Relaxed structures from a DFT study of Ni on Si's site in Si2ON2 (Cmc21)

They can include metastable forms and reference structures, such as a clean host or a free molecule. Learned potentials proposed many of the starting structures, and made any amorphous part.

A periodic cell (N32NiO16Si31, net moment 2 μB), relaxed in HSE06 with forces of up to 0.12 eV/Å left:
80
Lattice="8.8846 -5.5009 0 -8.8846 -5.5009 0 0 -5.5009 -9.712" pbc="T T T"
Si -2.913 -12.905 -9.709
Si -1.568 -10.174 -9.697
Ni -7.393 -10.124 -9.671
Si 7.24 -10.133 -9.676
Si -2.85 -7.412 -9.707
O -4.477 -12.537 -9.505
O 4.476 -12.52 -9.537
O 0.01 -9.866 -9.466
O -0.163 -15.149 -9.318
N -2.643 -14.428 -8.954
N 1.949 -11.704 -8.969
N 2.532 -8.973 -8.971
N 1.882 -6.288 -8.956
N 2.662 -14.403 -8.949
N -1.963 -11.681 -8.947
N 6.936 -11.671 -8.946
N -2.488 -8.923 -8.944
Si 1.577 -11.862 -7.298
Si -1.565 -11.834 -7.281
Si -5.962 -9.095 -7.288
Si -2.846 -9.075 -7.265
Si 2.855 -9.092 -7.285
Si 5.973 -9.066 -7.267
Si -1.577 -6.305 -7.278
Si 1.554 -6.337 -7.295
O 0.004 -12.173 -7.053
O -4.402 -9.416 -6.973
O 4.415 -9.391 -6.968
O -0.016 -6.618 -6.991
N -2.5 -13.062 -6.519
N 2.51 -13.09 -6.535
N -6.905 -10.336 -6.544
N -1.911 -10.317 -6.523
N 1.938 -10.346 -6.543
N 6.909 -10.306 -6.522
N -2.485 -7.56 -6.522
N 2.462 -7.591 -6.532
Si 1.578 -10.198 -4.875
Si -5.999 -7.45 -4.877
Si -2.859 -7.416 -4.854
Si 2.861 -7.428 -4.879
Si -1.572 -4.664 -4.86
Si 1.577 -4.686 -4.882
Si -1.561 -10.167 -4.849
Si 6.013 -7.416 -4.849
O 0.016 -9.87 -4.592
O -4.436 -7.116 -4.607
O 4.433 -7.121 -4.615
O 0.007 -4.356 -4.64
N -1.968 -11.665 -4.09
N 1.937 -11.72 -4.139
N -6.387 -8.95 -4.113
N -2.466 -8.916 -4.091
N 2.504 -8.948 -4.118
N 6.411 -8.917 -4.088
N -1.956 -6.165 -4.092
N 1.945 -6.192 -4.111
Si 2.934 -9.039 -2.471
Si -7.32 -6.408 -2.484
Si -2.864 -9.071 -2.426
Si -1.572 -6.329 -2.423
Si 1.569 -6.337 -2.441
Si 7.298 -6.307 -2.42
Si -2.831 -3.576 -2.419
Si 2.88 -3.605 -2.447
O -0.003 -12.11 -2.204
O -4.436 -9.412 -2.207
O 4.471 -9.408 -2.18
O 0 -6.663 -2.196
N 2 -10.356 -1.761
N -1.959 -10.313 -1.653
N -6.391 -7.592 -1.689
N -2.505 -7.563 -1.665
N 2.503 -7.58 -1.688
N 6.423 -7.575 -1.663
N -1.932 -4.822 -1.659
N 1.949 -4.833 -1.682
Si 2.916 -7.416 -0.009
Si 1.58 -4.695 -0.005
Si 2.851 -1.942 0

A periodic cell (N32NiO16Si31, charge +1, net moment 1 μB), relaxed in HSE06 with forces of up to 0.10 eV/Å left:
80
Lattice="8.8846 -5.5009 0 -8.8846 -5.5009 0 0 -5.5009 -9.712" pbc="T T T"
Ni 1.458 -15.584 -9.698
Si -1.575 -10.181 -9.705
Si 7.211 -10.136 -9.696
O 4.463 -12.565 -9.517
O -4.484 -12.525 -9.486
O 0.001 -9.872 -9.469
O -0.186 -15.125 -9.355
N 1.94 -11.716 -8.971
N 6.923 -11.672 -8.965
N 2.496 -8.969 -8.968
N 6.228 -8.93 -8.96
N 2.636 -14.431 -8.942
N -1.966 -11.685 -8.948
N -2.486 -8.93 -8.95
N 1.938 -6.266 -8.943
Si 1.561 -11.869 -7.297
Si -1.573 -11.842 -7.28
Si -5.959 -9.095 -7.268
Si -2.838 -9.083 -7.272
Si 2.853 -9.111 -7.278
Si 5.972 -9.074 -7.269
Si -1.593 -6.314 -7.298
Si 1.562 -6.352 -7.223
O -0.005 -12.191 -7.053
O -0.008 -6.651 -7.097
O -4.402 -9.425 -6.993
O 4.41 -9.415 -6.991
N -2.513 -13.069 -6.523
N 2.505 -13.094 -6.538
N 1.923 -10.35 -6.545
N -6.903 -10.346 -6.539
N -1.911 -10.324 -6.524
N 6.92 -10.316 -6.535
N -2.481 -7.568 -6.529
N 2.479 -7.6 -6.522
Si 1.563 -10.202 -4.875
Si -5.998 -7.452 -4.878
Si -2.863 -7.421 -4.86
Si 2.876 -7.435 -4.862
Si -1.574 -4.674 -4.866
Si 1.573 -4.689 -4.869
Si -1.566 -10.172 -4.85
Si 6.016 -7.425 -4.849
O 0.009 -9.865 -4.582
O -4.439 -7.111 -4.616
O 4.438 -7.121 -4.597
O 0.006 -4.363 -4.649
N -1.957 -11.677 -4.095
N 1.926 -11.73 -4.146
N -6.387 -8.955 -4.114
N 2.506 -8.957 -4.126
N -2.485 -8.925 -4.098
N 6.405 -8.931 -4.096
N -1.951 -6.176 -4.101
N 1.939 -6.202 -4.112
Si 2.938 -9.049 -2.485
Si -7.334 -6.419 -2.499
Si 2.873 -3.625 -2.455
Si -2.877 -9.071 -2.433
Si 1.554 -6.356 -2.443
Si -1.578 -6.336 -2.43
Si 7.287 -6.313 -2.424
Si -2.835 -3.587 -2.427
O -0.008 -12.099 -2.175
O -4.448 -9.405 -2.189
O 4.466 -9.426 -2.179
O -0.009 -6.679 -2.191
N 2.015 -10.374 -1.772
N -1.978 -10.317 -1.666
N -6.412 -7.606 -1.688
N -2.518 -7.563 -1.669
N 2.49 -7.602 -1.687
N 6.41 -7.582 -1.673
N 1.944 -4.85 -1.686
N -1.935 -4.83 -1.665
Si -2.902 -7.404 0.001
Si 2.904 -7.422 -0.015
Si 1.558 -4.715 -0.015
Si 2.895 -2.003 -0.035
Si -2.856 -1.926 -0.005

A periodic cell (N32NiO16Si31, charge +1, net moment 3 μB), relaxed in HSE06 with forces of up to 0.13 eV/Å left:
80
Lattice="8.8846 -5.5009 0 -8.8846 -5.5009 0 0 -5.5009 -9.712" pbc="T T T"
Si -2.902 -12.899 -9.708
Si -1.565 -10.18 -9.707
Si 7.215 -10.125 -9.691
O 4.475 -12.589 -9.512
O -4.481 -12.515 -9.479
O 0.01 -9.868 -9.461
O -0.19 -15.128 -9.337
N -2.663 -14.424 -8.958
N 1.949 -11.71 -8.964
N 6.917 -11.664 -8.959
N 2.511 -8.971 -8.963
N -2.468 -8.925 -8.952
N 2.599 -14.404 -8.937
N -1.96 -11.681 -8.948
N 1.949 -6.271 -8.931
Si 1.566 -11.854 -7.286
Si -1.569 -11.834 -7.279
Si -2.827 -9.075 -7.279
Si 2.861 -9.102 -7.27
Si 5.977 -9.066 -7.267
Si -1.592 -6.306 -7.297
Si -5.961 -9.087 -7.24
Si 1.566 -6.349 -7.218
O 0.001 -12.178 -7.053
O -0.005 -6.646 -7.096
O -4.403 -9.426 -7.044
O 4.417 -9.405 -6.977
N -2.504 -13.062 -6.52
N 2.505 -13.086 -6.529
N -6.905 -10.336 -6.535
N -1.913 -10.317 -6.523
N 1.933 -10.341 -6.536
N 6.922 -10.31 -6.532
N -2.483 -7.563 -6.527
N 2.483 -7.593 -6.514
Si 1.572 -10.188 -4.862
Si -6.001 -7.441 -4.861
Si -2.861 -7.416 -4.856
Si 2.887 -7.428 -4.854
Si -1.574 -4.667 -4.863
Si 1.572 -4.684 -4.861
Si -1.558 -10.163 -4.848
Si 6.025 -7.412 -4.845
O 0.015 -9.848 -4.588
O -4.438 -7.11 -4.614
O 4.448 -7.099 -4.598
O 0.007 -4.359 -4.642
N -1.941 -11.668 -4.092
N 1.937 -11.715 -4.13
N -6.388 -8.95 -4.11
N -2.483 -8.92 -4.096
N 2.519 -8.945 -4.12
N 6.411 -8.92 -4.097
N -1.952 -6.169 -4.099
N 1.941 -6.195 -4.109
Si 2.937 -9.055 -2.47
Si -7.315 -6.379 -2.472
Si -2.878 -9.065 -2.43
Si 1.554 -6.351 -2.442
Si -1.578 -6.331 -2.428
Si 7.304 -6.3 -2.419
Si -2.826 -3.574 -2.427
Si 2.87 -3.615 -2.448
O 0.006 -12.078 -2.161
O -4.449 -9.401 -2.189
O 4.479 -9.395 -2.175
O -0.008 -6.679 -2.192
N 2.044 -10.361 -1.749
N -1.978 -10.307 -1.663
N -6.411 -7.604 -1.679
N -2.521 -7.555 -1.666
N 2.5 -7.586 -1.688
N 6.429 -7.573 -1.671
N -1.928 -4.822 -1.667
N 1.946 -4.847 -1.682
Ni 1.455 -10.098 -0.018
Si 2.916 -7.383 -0.033
Si 1.564 -4.704 -0.012
Si 2.901 -2.001 -0.032
Si -2.835 -1.924 -0.006

A periodic cell (N32NiO16Si31, charge +2), relaxed in DD-RSH-CAM with forces of up to 0.18 eV/Å left:
80
Lattice="8.8846 -5.5009 0 -8.8846 -5.5009 0 0 -5.5009 -9.712" pbc="T T T"
Ni -7.374 -10.149 -9.684
O 4.463 -12.619 -9.55
O -0.178 -15.242 -9.49
O -4.457 -12.69 -9.524
O -0.007 -9.949 -9.502
N -6.881 -11.713 -8.963
N 6.881 -11.682 -8.95
N -2.548 -14.427 -8.94
N 2.603 -14.426 -8.95
N -2.003 -11.687 -8.941
N 1.986 -11.688 -8.945
N -2.467 -8.938 -8.946
N 2.423 -8.929 -8.94
Si -1.576 -11.833 -7.278
Si 1.571 -11.848 -7.284
Si -5.971 -9.09 -7.267
Si -2.844 -9.078 -7.275
Si 2.838 -9.087 -7.269
Si 5.983 -9.07 -7.255
Si -1.586 -6.316 -7.292
Si 1.572 -6.324 -7.269
O -0.003 -12.109 -7.1
O 4.412 -9.343 -7.086
O -0.004 -6.56 -7.127
O -4.409 -9.343 -7.023
N -2.469 -13.084 -6.515
N 2.458 -13.096 -6.517
N 1.976 -10.351 -6.507
N -6.882 -10.342 -6.529
N -1.962 -10.337 -6.52
N 6.878 -10.33 -6.521
N -2.442 -7.579 -6.519
N 2.431 -7.596 -6.508
Si -1.574 -10.188 -4.857
Si -6.013 -7.446 -4.852
Si -2.867 -7.435 -4.861
Si 6.017 -7.439 -4.852
Si -1.574 -4.69 -4.861
Si 1.577 -4.697 -4.867
Si 1.566 -10.199 -4.843
Si 2.864 -7.449 -4.845
O -4.441 -7.182 -4.654
O 4.438 -7.206 -4.653
O 0.003 -4.447 -4.684
O -0.002 -9.935 -4.636
N -1.991 -11.68 -4.09
N 1.98 -11.689 -4.072
N -6.436 -8.941 -4.096
N -2.459 -8.929 -4.096
N 2.455 -8.947 -4.071
N 6.448 -8.927 -4.09
N -1.989 -6.177 -4.092
N 1.986 -6.187 -4.09
Si -2.892 -9.064 -2.449
Si 2.913 -9.064 -2.418
Si -7.322 -6.358 -2.419
Si -1.571 -6.331 -2.437
Si 1.568 -6.342 -2.434
Si 7.29 -6.319 -2.431
Si -2.834 -3.582 -2.433
Si 2.85 -3.603 -2.445
O -0.013 -12.015 -2.196
O -4.462 -9.315 -2.23
O 4.475 -9.318 -2.22
O -0.001 -6.603 -2.229
N -2.061 -10.345 -1.666
N -6.461 -7.62 -1.665
N -2.463 -7.584 -1.666
N 2.461 -7.593 -1.664
N 6.458 -7.599 -1.66
N 1.979 -4.852 -1.663
N -1.976 -4.845 -1.66
N 2.086 -10.384 -1.641
Si -2.881 -7.417 -0.016
Si 2.9 -7.419 -0.016
Si -1.582 -4.692 -0.001
Si 1.557 -4.71 -0.008
Si 7.197 -4.687 -0.01
Si 2.872 -1.969 -0.03
Si -2.862 -1.949 -0.008

A periodic cell (N32NiO16Si31, charge +2, net moment 4 μB), relaxed in DD-RSH-CAM with forces of up to 0.19 eV/Å left:
80
Lattice="8.8846 -5.5009 0 -8.8846 -5.5009 0 0 -5.5009 -9.712" pbc="T T T"
Si -1.568 -10.206 -9.711
O 4.495 -12.648 -9.576
O -4.501 -12.639 -9.519
O 0 -9.956 -9.49
O -0.358 -15.04 -9.317
N 1.981 -11.715 -8.952
N 2.452 -8.977 -8.956
N -2.65 -14.413 -8.932
N 2.598 -14.366 -8.897
N -6.899 -11.753 -8.917
N -2 -11.697 -8.933
N 6.882 -11.689 -8.947
N -2.449 -8.949 -8.944
Si -1.568 -11.833 -7.269
Si 1.57 -11.85 -7.282
Si -2.815 -9.081 -7.274
Si 2.835 -9.102 -7.282
Si -1.579 -6.32 -7.289
Si -5.947 -9.071 -7.202
Si 5.975 -9.075 -7.176
Si 1.584 -6.342 -7.216
O 0 -12.135 -7.1
O -4.392 -9.37 -7.065
O 4.415 -9.367 -7.098
O 0.009 -6.571 -7.144
N -2.469 -13.08 -6.501
N 2.47 -13.092 -6.512
N 1.959 -10.352 -6.529
N -6.869 -10.342 -6.52
N -1.942 -10.339 -6.512
N 6.897 -10.335 -6.513
N -2.438 -7.584 -6.519
N 2.473 -7.604 -6.51
Si 1.572 -10.197 -4.869
Si -6.008 -7.449 -4.858
Si -2.861 -7.437 -4.861
Si 2.889 -7.444 -4.857
Si 1.585 -4.701 -4.854
Si -1.559 -10.179 -4.848
Si 6.036 -7.433 -4.83
Si -1.563 -4.698 -4.849
O -4.439 -7.176 -4.659
O 0.013 -4.441 -4.673
O 0.012 -9.908 -4.618
O 4.458 -7.183 -4.634
N -1.961 -11.677 -4.088
N 1.951 -11.714 -4.134
N -6.419 -8.944 -4.101
N -2.466 -8.93 -4.092
N 2.491 -8.947 -4.116
N 6.445 -8.936 -4.09
N -1.975 -6.186 -4.092
N 1.985 -6.198 -4.101
Si 2.953 -9.042 -2.487
Si -7.323 -6.378 -2.493
Si -2.904 -9.069 -2.449
Si 1.564 -6.352 -2.449
Si -1.564 -6.345 -2.439
Si 7.289 -6.312 -2.429
Si -2.815 -3.597 -2.43
Si 2.841 -3.608 -2.446
O -0.002 -11.95 -2.179
O 4.488 -9.36 -2.2
O -4.474 -9.311 -2.205
O 0.002 -6.643 -2.229
N 2.086 -10.374 -1.764
N -2.08 -10.35 -1.658
N -6.473 -7.608 -1.673
N -2.488 -7.581 -1.666
N 2.471 -7.606 -1.678
N 6.484 -7.614 -1.666
N -1.961 -4.862 -1.655
N 1.969 -4.866 -1.67
Ni 1.345 -10.08 -0.008
Si 2.935 -7.37 -0.042
Si -2.931 -7.341 -0.045
Si 1.558 -4.729 -0.015
Si 7.174 -4.708 -0.014
Si -2.824 -1.969 -0.017
Si 2.846 -2.023 -0.034

A periodic cell (N32NiO16Si31, net moment 4 μB), relaxed in DD-RSH-CAM with forces of up to 0.11 eV/Å left:
80
Lattice="8.8846 -5.5009 0 -8.8846 -5.5009 0 0 -5.5009 -9.712" pbc="T T T"
Si 2.921 -12.921 -9.708
Si -1.576 -10.191 -9.698
Si 1.58 -10.207 -9.71
Si 7.218 -10.147 -9.695
Si 2.841 -7.453 -9.697
Si -2.837 -7.424 -9.708
O -4.477 -12.612 -9.554
O 4.486 -12.579 -9.578
Ni -7.371 -10.127 -9.618
O -0.174 -15.209 -9.464
O 0.004 -9.936 -9.497
N 2.492 -8.971 -8.951
N -2.617 -14.43 -8.943
N 2.635 -14.376 -8.908
N -1.995 -11.683 -8.938
N 1.987 -11.693 -8.948
N 6.912 -11.67 -8.935
N -2.461 -8.924 -8.935
N 1.941 -6.278 -8.912
Si 1.58 -11.852 -7.288
Si -1.568 -11.832 -7.281
Si -5.955 -9.07 -7.265
Si -2.835 -9.067 -7.262
Si 2.85 -9.082 -7.276
Si 5.974 -9.063 -7.267
Si -1.571 -6.298 -7.277
Si 1.574 -6.336 -7.276
O 0.004 -12.12 -7.088
O -4.393 -9.345 -6.985
O 4.412 -9.333 -6.997
O -0.005 -6.548 -7.024
N -2.471 -13.073 -6.511
N 2.483 -13.086 -6.508
N -6.871 -10.336 -6.525
N -1.936 -10.327 -6.516
N 1.963 -10.347 -6.528
N 6.881 -10.315 -6.515
N -2.441 -7.569 -6.512
N 2.438 -7.599 -6.503
Si 1.579 -10.2 -4.87
Si -6.002 -7.45 -4.863
Si -2.855 -7.431 -4.856
Si 2.866 -7.433 -4.868
Si 6.02 -7.432 -4.85
Si -1.575 -4.682 -4.861
Si 1.58 -4.69 -4.873
Si -1.565 -10.183 -4.85
O 0.005 -4.425 -4.671
O 0.013 -9.931 -4.619
O -4.433 -7.178 -4.64
O 4.441 -7.183 -4.639
N -1.99 -11.67 -4.085
N 1.969 -11.707 -4.122
N -6.431 -8.933 -4.093
N -2.446 -8.92 -4.087
N 2.473 -8.935 -4.107
N 6.442 -8.921 -4.082
N -1.983 -6.168 -4.083
N 1.984 -6.18 -4.093
Si 2.934 -9.015 -2.478
Si -7.326 -6.396 -2.485
Si -2.879 -9.063 -2.433
Si -1.574 -6.329 -2.423
Si 1.574 -6.326 -2.434
Si 7.283 -6.298 -2.421
Si -2.824 -3.574 -2.421
Si 2.857 -3.583 -2.437
O -0.007 -12.003 -2.23
O -4.456 -9.322 -2.244
O 4.472 -9.347 -2.219
O 0.003 -6.6 -2.231
N 2.049 -10.359 -1.758
N -2.046 -10.335 -1.653
N -6.448 -7.592 -1.665
N -2.47 -7.578 -1.657
N 2.473 -7.587 -1.669
N 6.466 -7.592 -1.655
N -1.967 -4.837 -1.651
N 1.977 -4.838 -1.665
Si -2.91 -7.422 0.001

A periodic cell (N32NiO16Si31, charge -1, net moment 3 μB), relaxed in DD-RSH-CAM:
80
Lattice="8.8846 -5.5009 0 -8.8846 -5.5009 0 0 -5.5009 -9.712" pbc="T T T"
Si -2.918 -12.922 -9.71
Si 2.912 -12.932 -9.71
Si -1.577 -10.187 -9.702
Si 1.587 -10.206 -9.706
Ni -7.364 -10.137 -9.709
Si 7.238 -10.143 -9.685
Si -2.846 -7.417 -9.709
Si 2.827 -7.445 -9.709
O 4.481 -12.567 -9.563
O -4.482 -12.611 -9.547
O 0.003 -9.937 -9.502
O -0.166 -15.206 -9.403
N 2.499 -8.971 -8.951
N -2.622 -14.43 -8.946
N 2.629 -14.378 -8.909
N -2 -11.679 -8.94
N 1.987 -11.692 -8.947
N 6.913 -11.669 -8.932
N -2.462 -8.92 -8.937
N 1.921 -6.286 -8.916
Si -1.569 -11.826 -7.284
Si 1.586 -11.848 -7.288
Si -5.966 -9.072 -7.277
Si -2.84 -9.062 -7.265
Si 2.844 -9.082 -7.275
Si 5.973 -9.059 -7.269
Si -1.568 -6.296 -7.275
Si 1.575 -6.33 -7.286
O 0.003 -12.11 -7.095
O -4.395 -9.337 -6.98
O 4.413 -9.326 -6.996
O -0.006 -6.544 -7.002
N -2.465 -13.071 -6.513
N 2.475 -13.09 -6.508
N -6.864 -10.341 -6.519
N -1.941 -10.323 -6.516
N 1.965 -10.348 -6.524
N 6.876 -10.313 -6.512
N -2.441 -7.567 -6.508
N 2.434 -7.599 -6.507
Si 1.594 -10.202 -4.854
Si -6.015 -7.454 -4.858
Si -2.858 -7.43 -4.851
Si 2.87 -7.448 -4.865
Si 6.024 -7.423 -4.851
Si -1.573 -4.676 -4.859
Si 1.59 -4.701 -4.868
Si -1.556 -10.181 -4.849
O 4.448 -7.164 -4.661
O 0.008 -4.435 -4.676
O 0.017 -9.926 -4.638
O -4.436 -7.189 -4.644
N -1.985 -11.664 -4.082
N 1.973 -11.712 -4.121
N -6.423 -8.945 -4.091
N -2.437 -8.918 -4.085
N 2.495 -8.94 -4.114
N 6.451 -8.91 -4.084
N -1.99 -6.162 -4.081
N 1.986 -6.192 -4.09
Si -2.871 -9.07 -2.429
Si 2.877 -9.089 -2.443
Si -7.298 -6.323 -2.449
Si -1.578 -6.323 -2.42
Si 1.585 -6.341 -2.426
Si 7.315 -6.309 -2.418
Si -2.844 -3.561 -2.424
Si 2.853 -3.582 -2.428
O 0.001 -12.086 -2.248
O -4.448 -9.333 -2.245
O 4.468 -9.307 -2.241
O -0.001 -6.589 -2.236
N 2.002 -10.347 -1.784
N -2.016 -10.334 -1.65
N -6.451 -7.606 -1.668
N -2.472 -7.577 -1.656
N 2.472 -7.591 -1.664
N 6.46 -7.584 -1.651
N -1.975 -4.829 -1.653
N 1.982 -4.848 -1.66

A periodic cell (N32NiO16Si31, charge -2, net moment 2 μB), relaxed in DD-RSH-CAM with forces of up to 0.13 eV/Å left:
80
Lattice="8.8846 -5.5009 0 -8.8846 -5.5009 0 0 -5.5009 -9.712" pbc="T T T"
Si -2.958 -12.904 -9.702
Si -1.569 -10.179 -9.692
Si -2.855 -7.407 -9.701
O -4.511 -12.56 -9.566
O 4.479 -12.549 -9.605
Si 7.216 -10.11 -9.617
O 0.015 -9.944 -9.504
O -0.273 -15.153 -9.13
N 1.983 -11.714 -8.964
N 2.536 -9.002 -8.969
N 2.675 -14.388 -8.92
N -2.01 -11.672 -8.934
N 6.87 -11.659 -8.91
N -2.453 -8.911 -8.929
N 6.158 -8.919 -8.943
N 1.853 -6.357 -8.93
Si 1.595 -11.868 -7.304
Si -1.564 -11.82 -7.282
Si -5.964 -9.09 -7.317
Si -2.843 -9.056 -7.256
Si 2.833 -9.082 -7.283
Si 5.946 -9.041 -7.256
Si -1.575 -6.278 -7.267
Si 1.554 -6.331 -7.322
O 0.005 -12.106 -7.099
O -4.388 -9.346 -6.963
O -0.024 -6.53 -6.967
O 4.396 -9.308 -6.947
N -2.461 -13.057 -6.502
N 2.478 -13.109 -6.52
N -6.851 -10.358 -6.531
N 1.966 -10.362 -6.54
N -1.934 -10.316 -6.507
N 6.847 -10.3 -6.499
N -2.44 -7.562 -6.496
N 2.412 -7.604 -6.517
Si 1.615 -10.22 -4.862
Si -6.014 -7.482 -4.878
Si 2.872 -7.457 -4.888
Si -1.568 -4.666 -4.86
Si 1.6 -4.721 -4.891
Si -1.538 -10.171 -4.842
Si -2.855 -7.425 -4.842
Si 6.031 -7.404 -4.839
O 4.451 -7.15 -4.672
O 0.016 -4.442 -4.686
O 0.036 -9.926 -4.644
O -4.435 -7.207 -4.64
N 1.958 -11.752 -4.162
N -1.985 -11.642 -4.061
N -6.406 -8.974 -4.103
N 2.53 -8.953 -4.146
N -2.408 -8.904 -4.068
N 6.481 -8.887 -4.076
N 1.982 -6.209 -4.101
N -2 -6.146 -4.072
Si 2.898 -9.104 -2.464
Si -7.268 -6.33 -2.472
Si -2.852 -9.065 -2.411
Si 1.592 -6.358 -2.436
Si -1.578 -6.313 -2.413
Si 7.341 -6.287 -2.394
Si 2.866 -3.599 -2.436
Si -2.819 -3.537 -2.418
O 0.021 -12.088 -2.26
O -4.429 -9.356 -2.254
O 4.5 -9.27 -2.257
O -0.002 -6.591 -2.242
N 2.063 -10.375 -1.873
N -6.444 -7.631 -1.687
N 2.475 -7.604 -1.685
N 1.989 -4.864 -1.671
N -1.975 -10.307 -1.615
N -2.481 -7.561 -1.644
N 6.489 -7.567 -1.635
N -1.962 -4.815 -1.645
Ni 1.418 -10.128 -0.061
Si 2.914 -7.471 -0.004
Si 1.605 -4.723 0
Si 2.799 -1.94 -0.002

A periodic cell (N32NiO16Si31, charge -3, net moment 1 μB), relaxed in DD-RSH-CAM with forces of up to 0.13 eV/Å left:
80
Lattice="8.8846 -5.5009 0 -8.8846 -5.5009 0 0 -5.5009 -9.712" pbc="T T T"
Si 2.921 -12.966 -9.71
Si -1.585 -10.189 -9.706
Si -2.831 -7.388 -9.711
Si 2.803 -7.403 -9.706
O -4.484 -12.61 -9.563
O 4.491 -12.545 -9.594
Si 7.532 -10.133 -9.597
O 0.002 -9.943 -9.515
N -2.617 -14.461 -8.998
N -1.999 -11.69 -8.955
N 1.992 -11.692 -8.964
N 2.51 -8.974 -8.974
N 2.636 -14.391 -8.945
N 6.952 -11.688 -8.925
N -2.473 -8.923 -8.947
N 1.879 -6.3 -8.928
O -0.251 -15.158 -8.51
Si -1.564 -11.835 -7.3
Si 1.6 -11.847 -7.304
Si -5.988 -9.082 -7.34
Si -2.854 -9.061 -7.273
Si 2.858 -9.062 -7.298
Si 6.006 -9.079 -7.321
Si -1.539 -6.285 -7.278
Si 1.561 -6.309 -7.326
O 0.012 -12.063 -7.098
O -4.406 -9.326 -6.983
O 4.43 -9.294 -7.031
O 0.001 -6.574 -6.925
N -2.438 -13.09 -6.526
N 2.469 -13.097 -6.522
N -6.84 -10.347 -6.518
N -1.958 -10.334 -6.528
N 1.995 -10.343 -6.538
N 6.811 -10.349 -6.479
N -2.428 -7.577 -6.511
N 2.435 -7.59 -6.519
Si -1.557 -10.189 -4.861
Si 1.611 -10.204 -4.864
Si -6.019 -7.463 -4.878
Si -2.852 -7.445 -4.86
Si 2.87 -7.446 -4.886
Si 6.033 -7.431 -4.868
Si -1.584 -4.687 -4.862
Si 1.592 -4.705 -4.891
O 0.023 -9.934 -4.678
O -4.433 -7.207 -4.663
O 4.455 -7.162 -4.688
O 0.003 -4.447 -4.682
N -1.992 -11.667 -4.095
N 1.987 -11.716 -4.144
N -6.431 -8.948 -4.099
N -2.429 -8.927 -4.084
N 2.506 -8.932 -4.132
N 6.452 -8.912 -4.081
N -1.994 -6.173 -4.077
N 1.99 -6.19 -4.096
Si -7.301 -6.295 -2.453
Si -2.851 -9.102 -2.409
Si 2.852 -9.1 -2.437
Si -1.58 -6.328 -2.42
Si 1.598 -6.336 -2.431
Si 7.328 -6.292 -2.415
Si -2.851 -3.551 -2.42
Si 2.855 -3.559 -2.434
O 0.003 -12.153 -2.348
O -4.447 -9.323 -2.268
O 4.462 -9.295 -2.255
O 0.004 -6.581 -2.242
N 1.952 -10.325 -1.83
N -6.444 -7.589 -1.679
N -2.467 -7.581 -1.667
N 2.486 -7.575 -1.68
N 6.474 -7.582 -1.656
N -1.981 -4.83 -1.659
N 1.978 -4.833 -1.675
N -1.988 -10.337 -1.643
Ni 1.153 -10.068 -0.031
Si -2.926 -7.459 -0.006
Si 1.596 -4.704 -0.003

A periodic cell (N32NiO16Si31, charge -4), relaxed in DD-RSH-CAM with forces of up to 0.18 eV/Å left:
80
Lattice="8.8846 -5.5009 0 -8.8846 -5.5009 0 0 -5.5009 -9.712" pbc="T T T"
Si 2.904 -12.958 -9.684
Si -2.946 -12.932 -9.708
Si -1.586 -10.182 -9.699
Si 1.613 -10.17 -9.698
Si -2.858 -7.393 -9.698
O -4.481 -12.575 -9.555
O 4.486 -12.51 -9.566
Si 7.37 -10.125 -9.634
O -0.005 -9.934 -9.524
O -0.113 -15.215 -9.204
N -2.639 -14.439 -8.956
N 2.496 -8.926 -8.974
N 2.671 -14.38 -8.929
N -1.992 -11.683 -8.942
N 1.992 -11.666 -8.937
N 6.924 -11.677 -8.91
N -2.482 -8.92 -8.93
N 1.918 -6.345 -8.75
Si -1.547 -11.82 -7.289
Si 1.624 -11.818 -7.269
Si -6.008 -9.069 -7.329
Si -2.88 -9.07 -7.256
Si 2.809 -9.018 -7.295
Si 5.958 -9.041 -7.284
Si -1.581 -6.283 -7.256
Si 1.526 -6.286 -7.216
O 0.022 -12.07 -7.084
O 4.396 -9.241 -7
O -4.419 -9.365 -6.948
O -0.054 -6.524 -6.856
N -2.434 -13.067 -6.505
N 2.48 -13.079 -6.487
N -6.902 -10.299 -6.478
N -1.942 -10.32 -6.517
N 2.001 -10.324 -6.497
N 6.82 -10.308 -6.488
N -2.466 -7.571 -6.503
N 2.398 -7.569 -6.466
Si -1.5 -10.182 -4.853
Si 2.888 -7.405 -4.872
Si 1.572 -4.679 -4.853
Si 1.669 -10.207 -4.774
Si -6.026 -7.451 -4.823
Si -2.851 -7.452 -4.838
Si 6.03 -7.392 -4.846
Si -1.603 -4.664 -4.845
O 0.063 -9.915 -4.691
O 4.468 -7.051 -4.689
O -4.418 -7.244 -4.621
O -0.025 -4.406 -4.639
N 2.618 -8.897 -4.169
N -1.96 -11.653 -4.076
N 2.035 -11.709 -4.065
N -6.391 -8.977 -4.099
N -2.373 -8.921 -4.072
N 6.398 -8.902 -4.071
N -2.001 -6.16 -4.071
N 1.961 -6.176 -4.079
Si 2.808 -9.018 -2.455
Si -2.807 -9.123 -2.411
Si -1.589 -6.326 -2.409
Si 1.59 -6.319 -2.409
Si 7.389 -6.338 -2.406
Si -2.905 -3.554 -2.4
Si 2.922 -3.632 -2.449
O 0.025 -12.257 -2.348
O -4.375 -9.476 -2.298
O 4.416 -9.316 -2.195
O -0.009 -6.562 -2.225
Si -7.265 -6.241 -2.229
N 1.61 -10.042 -2.115
N -6.318 -7.672 -1.75
N -2.471 -7.596 -1.657
N 2.544 -7.497 -1.674
N 1.975 -4.832 -1.661
N -1.908 -10.35 -1.627
N 6.446 -7.58 -1.645
N -2.011 -4.832 -1.649
Ni -7.179 -5.126 -0.356
Si 2.768 -1.769 -0.085
